When SbS2 in C2/m is calculated with rVV10, the volume is 24.3 Å³ per atom.

We ran vdW-DF2 on ZrTi2Al2 in P4/mbm and found that its volume is 18.5 Å³ per atom.

We ran HSE06+D3(BJ) on GeS2 in P21/c and found that its volume is 23.2 Å³ per atom. As measured, GeS2 (I-42d) has a volume of 22.88 Å³/atom (diffraction).

We ran WC on RbCuC2 in P42/mmc and found that its volume is 24.3 Å³ per atom. As measured, it has a volume of 25.13 Å³/atom (diffraction).